Computed values

- tetragonal MoCo2Ti (I4/mmm, tetragonal): r2SCAN meta-GGA cell parameter a 3.799 Å, c 7.047 Å, density 8.547 g cm⁻³, average nearest-neighbor distance ⟨dNN⟩ 2.591 Å, shortest bond length from Co to its first coordination sphere 2.591 Å, longest Co–neighbour distance in the first coordination sphere 2.686 Å
- orthorhombic Ni3Zn3Ga2 (Pmmm, orthorhombic): MACE-MPA-0 (machine-learned potential) B0 128 GPa
- hexagonal Ti2Sn (P63/mmc, hexagonal), -1.2% equibiaxial strain in (10-10): r2SCAN+SOC mean atomic volume 18 Å^3/atom; vs experimental value: unstrained Ti2Sn (P63/mmc): volume 17.81 Å³/atom (diffraction)
- cubic BaFeO3 (Pm-3m), -1.2% uniaxial strain along [111]: DFT (PBEsol) calculated bandgap energy 0.0 eV
- monoclinic C4H10Cl2N10Zn (C2/c, monoclinic), at 16 GPa: HISS calculated bandgap energy 6.1 eV
- trigonal CuZrF6 (P-3, trigonal): AM05 (remark: doubtful: it includes the strain energy of another functional's geometry) heat of formation -2.9 eV atom⁻¹
- Au4Cu3Zn (I4/mmm): HSE06 hybrid DFT heat of formation -0.1 eV atom⁻¹
- monoclinic Ge2S3Se (Cm, monoclinic): r2SCAN+D3(BJ) conduction-band effective mass 0.60 m_e
- CdPt5Pd2 (I4/mmm): HISS electronic density of states near the Fermi level (within about 0.2 eV) 0.592 states/eV per atom
- triclinic C22H4F8O2 (P-1, triclinic), at 2 GPa: rVV10 (remark: without LO-TO splitting) highest optical phonon frequency at Γ 3184 cm^-1
- tetragonal MnPd (P4/mmm, tetragonal), at 3 GPa: DFT (PBEsol) (remark: not the ground state; doubtful: the average over energy may be far from the value at the Fermi level itself, and can even change the other way) electronic density of states near the Fermi level (within about 0.2 eV) 0.519 states/eV per atom
- monoclinic Cr2Br7Cl (Cm, monoclinic): r2SCAN meta-GGA (remark: doubtful) conduction-band effective mass 1.87 m_e